Calculated properties

formula; symmetry; system; experimental value; functional; remark; theoretical smallest direct gap [eV]
β-stannous sulfide; Cmcm; -0.8% uniaxial strain along [001]; unstrained SnS (orthorhombic, Pnma): smallest direct gap = 1.3 eV (bulk); PBE0@PBE; doubtful; 1.930
InGaS2; P-6m2; -2.25% uniaxial strain along [1-100], other dimensions held; -; HSE06@PBE; -; 1.998
SnGeSi4N8; Pm; -2.4% uniaxial strain along [100]; -; HSE06@PBE; -; 4.187
orthorhombic germanium(II) selenide; -; -2.4% biaxial strain in the (100) plane; unstrained GeSe (Pnma): smallest direct gap = 1.15 eV (single crystal, room-temperature absorption); rev-vdW-DF2; -; 0.533